r2SCAN run on Sc5Ge3 [P63/mcm], -1.5% biaxial strain in the (0001) plane finished: unit-cell parameter a = 7.817 Å, length of lattice vector c = 5.946 Å, density ρ = 4.673 g/cc, ⟨dNN⟩ = 2.726 Å, smallest first-neighbour distance of germanium = 2.693 Å, longest Ge bond length in the first coordination shell = 3.398 Å [experiment: unstrained Sc5Ge3 (hexagonal, P63/mcm): a = 7.94, c = 5.88 Å]
HSE06 run on CsHgNO3Cl2 [P63/mmc, no. 194], +0.5% biaxial strain in the (10-10) plane finished: volume = 23.9 Å³/atom
PET-OMat-S (machine-learned potential) run on zinc metasilicate [Ibam, no. 72], -2% uniaxial strain along [001] finished: energy difference ΔE with respect to the unstrained lattice = 3.049 meV per atom, uniaxial stress (tension positive) = -3.326 GPa
PET-OMat-S (machine-learned potential) run on hcp magnesium [P63/mmc, no. 194], +2% biaxial strain in the (0001) plane finished: volume = 23.3 Å³/atom [experiment: unstrained Mg (P63/mmc): volume 23.24 Å³/atom (diffraction)]
PBEsol+DMFT run on Mn3FeZn12 [Im-3m, no. 229] finished: theoretical VBM–CBM gap = 0.00 eV
PET-OMAD-S (machine-learned potential) run on Sr6LiMgIn4 [C2/m], -1% uniaxial strain along [100] finished: volume = 32.7 Å³/atom
HSE06 run on PdAuAl2 [Fm-3m, no. 225] finished: theoretical VBM–CBM gap = 0.00 eV
PBEsol run on CuInSn2O6 [R3, no. 146] finished: E_form = -1.43 eV per atom
HSE06 run on Ti5Nb4Ir [P4/mmm, no. 123] (remark: doubtful: it relaxed to a cell whose proportions differ from the given one's by over 8%) finished: minimum optical phonon frequency ω_min at the Γ point (imaginary modes negative) = 50.06 cm⁻¹
PBEsol run on La3AgO6 [P2/m, no. 10] finished: reciprocal of the direction-averaged inverse hole effective mass = 2.192 m₀, G_VRH = 46.95 GPa, Young's modulus (Voigt–Reuss–Hill average) = 124.8 GPa, Poisson's ratio from the Hill-averaged bulk and shear moduli = 0.329, polycrystalline longitudinal elastic wave velocity vl = 5.190 km/s
GAM run on Mo2B [P-31m] finished: N(E) within ~0.2 eV of EF = 0.568 states/eV per atom
r2SCAN+D4 run on C4N5S3 [P-1, no. 2] finished: N(E) within ~0.4 eV of EF = 0.182 states/eV per atom